La2Mn2O3Se2 [I4/mmm] / DFT-PBEsol (remark: not the ground state) / unit cell dimension a 4.031 Å / lattice parameter c 18.70 Å / density 6.488 g/cm³ / mean nearest-neighbor separation 2.321 Å / smallest interatomic separation 2.015 Å [experiment: a = 4.139 Å (powder, 295 K, combined X-ray and neutron Rietveld refinement)]
CaMgGa₂ [No. 123] / DFT-r2SCAN / unit cell dimension a 3.457 Å / lattice parameter c 7.031 Å
Nb₃Mn₈In [No. 156], point defect Ta_Nb (next to 1 In, 12 Mn and 3 Nb), 1 in 9 / DFT-PBEsol / unit cell dimension a 4.749 Å / lattice parameter c 7.854 Å / average bond length at the dopant site (16 nearest neighbors) 2.818 Å / relative change in volume per atom -0.007 %
RuPd₂NiGe₂ [No. 137] / DFT-r2SCAN / unit cell dimension a 3.695 Å / lattice parameter c 12.68 Å / density 9.935 g/cm³ / mean nearest-neighbor separation 2.421 Å / smallest interatomic separation 2.414 Å
Na3Ca3AlAs4 [P63mc], P substituting for As (4-fold site), 1 in 16 / DFT-r2SCAN / unit cell dimension a 9.384 Å / lattice parameter c 7.176 Å / avg. dopant–NN distance 2.421 Å / relative change in volume per atom -0.396 %
stannite Cu₂CdSnTe₄, point defect Hg_Cu, 1 in 8 / DFT-r2SCAN / unit cell dimension a 6.315 Å / lattice parameter c 12.49 Å / average bond length at the dopant site (4 nearest neighbors) 2.835 Å / relative change in volume per atom 2.913 %
Li₂SiTeO₆ [No. 146], point defect Ta_Te, 1 in 7 / DFT-HSE06 / unit cell dimension a 4.899 Å / lattice parameter c 14.31 Å / average bond length at the dopant site (6 nearest neighbors) 1.969 Å / relative change in volume per atom 0.344 %
Ti₂WMoTe₈ [No. 187] / rVV10 / unit cell dimension a 3.694 Å / lattice parameter c 27.89 Å
RbUO₃ [No. 221] / DFT-PBEsol / unit cell dimension a 4.311 Å / density 7.702 g/cm³ / mean nearest-neighbor separation 2.334 Å / avg. distance from Rb to its 12 NNs 3.048 Å [experiment: a = 4.322 Å (diffraction)]
CoSnF₆ [No. 148] / DFT-r2SCAN / unit cell dimension a 5.171 Å / lattice parameter c 13.82 Å [experiment: a = 5.21 Å (powder, uncertain last digit)]
KGdS₂ [No. 166] / DFT-PBEsol / unit cell dimension a 4.040 Å / lattice parameter c 21.74 Å / density 4.223 g/cm³ / mean nearest-neighbor separation 2.864 Å / smallest interatomic separation 2.762 Å [experiment: a = 4.075, c = 21.89 Å (α-NaFeO2 type, X-ray diffraction)]
Sc₄AsS₄ [No. 87], point defect Ge_As, 1 in 4 / DFT-r2SCAN / unit cell dimension a 8.366 Å / lattice parameter c 5.221 Å / average bond length at the dopant site (4 nearest neighbors) 2.626 Å / relative change in volume per atom 0.313 %
Ba₂LaYSe₄ [No. 10] / DFT-r2SCAN / unit cell dimension a 7.563 Å / lattice constant b 4.362 Å / lattice parameter c 7.810 Å
GeSi₂ [No. 6], point defect Sb_Si (site 4 of 8), 1 in 16 / DFT-r2SCAN / unit cell dimension a 6.812 Å / lattice constant b 3.933 Å / lattice parameter c 9.571 Å / average bond length at the dopant site (4 nearest neighbors) 2.588 Å / relative change in volume per atom 2.111 %
tin disulfide, 2D sheet / DFT-r2SCAN / unit cell dimension a 3.669 Å / distance between the outermost atomic planes 2.925 Å
orthorhombic yttrium indium oxide, point defect Ga_In, 1 in 8 / DFT-HSE06 / unit cell dimension a 5.756 Å / lattice constant b 8.072 Å / lattice parameter c 5.441 Å / average bond length at the dopant site (6 nearest neighbors) 2.034 Å / relative change in volume per atom -1.857 %
Ag₁₅InSn₄ [No. 123] / DFT-r2SCAN / unit cell dimension a 4.188 Å / lattice parameter c 21.42 Å
MoCo₂Ni [No. 119] / DFT-r2SCAN / unit cell dimension a 3.594 Å / lattice parameter c 7.238 Å / density 9.680 g/cm³ / mean nearest-neighbor separation 2.541 Å / smallest interatomic separation 2.541 Å
LiInSi₂O₆ pyroxene / DFT-r2SCAN / unit cell dimension a 9.811 Å / lattice constant b 9.103 Å / lattice parameter c 5.392 Å / density 4.035 g/cm³ / mean nearest-neighbor separation 1.704 Å / lattice angle β of the conventional cell 110.6 deg [experiment: a = 9.807, b = 9.055, c = 5.383 Å (powder, 295 K, X-ray diffraction, on the paper's own axes)]
AgSeF₅ [No. 9] / DFT-PBEsol / unit cell dimension a 8.284 Å / lattice constant b 6.608 Å / lattice parameter c 8.604 Å / lattice angle β of the conventional cell 108.8 deg
GaTaO4 [I41md] / DFT-r2SCAN / unit cell dimension a 6.559 Å / lattice parameter c 6.051 Å
silver indium selenide [No. 166], point defect Tl_In, 1 in 7 / DFT-r2SCAN / unit cell dimension a 3.985 Å / average bond length at the dopant site (6 nearest neighbors) 2.906 Å / relative change in volume per atom 0.419 %
ZnAl₂SnO₆ [No. 146], point defect Pb_Sn, 1 in 4 / DFT-HSE06 / unit cell dimension a 5.034 Å / lattice parameter c 13.36 Å / average bond length at the dopant site (6 nearest neighbors) 2.153 Å / relative change in volume per atom 0.657 %
Sc₄Zr [No. 12], point defect Ti_Sc, 1 in 24 / DFT-r2SCAN / unit cell dimension a 10.24 Å / lattice constant b 4.571 Å / lattice parameter c 7.264 Å / average bond length at the dopant site (12 nearest neighbors) 3.182 Å / relative change in volume per atom -1.135 %
LaRu₂Zn₂C [No. 123] / DFT-r2SCAN / unit cell dimension a 4.112 Å / lattice parameter c 5.619 Å
Cu3AsS2Se2 [Fmm2], Ge substituting for As, 1 in 4 / DFT-r2SCAN / unit cell dimension a 7.566 Å / lattice constant b 7.690 Å / lattice parameter c 10.79 Å / average bond length at the dopant site (4 nearest neighbors) 2.328 Å / relative change in volume per atom -0.401 %
Pd₁₂AuBi₃ [No. 123], point defect Zn_Pd (site 2 of 5), 1 in 24 / DFT-r2SCAN / unit cell dimension a 4.115 Å / lattice parameter c 15.91 Å / average bond length at the dopant site (12 nearest neighbors) 2.849 Å / relative change in volume per atom 0.218 %
Nb₄Rh₅As₅ [No. 82], point defect Sb_As (8-fold site), 1 in 15 / DFT-r2SCAN / unit cell dimension a 9.358 Å / lattice parameter c 5.950 Å / average bond length at the dopant site (8 nearest neighbors) 2.836 Å / relative change in volume per atom 0.847 %
YNbSi [P4/nmm] / DFT-r2SCAN / unit cell dimension a 4.013 Å / lattice parameter c 7.754 Å / density 5.581 g/cm³ / mean nearest-neighbor separation 2.811 Å / smallest interatomic separation 2.732 Å
In₃GaSb₄ [No. 121] / DFT-r2SCAN / unit cell dimension a 6.451 Å / lattice parameter c 12.89 Å
corundum-type vanadium sesquioxide / DFT-r2SCAN / unit cell dimension a 4.973 Å / lattice parameter c 14.01 Å / density 4.976 g/cm³ / mean nearest-neighbor separation 1.970 Å / smallest interatomic separation 1.970 Å [experiment: a = 4.952, c = 14.003 Å (corundum, single crystal, metallic phase), density 4.87 g/cm³ (corundum, given as specific gravity)]
HfZr₃P₄ [No. 156] / DFT-r2SCAN / unit cell dimension a 3.698 Å / lattice parameter c 12.52 Å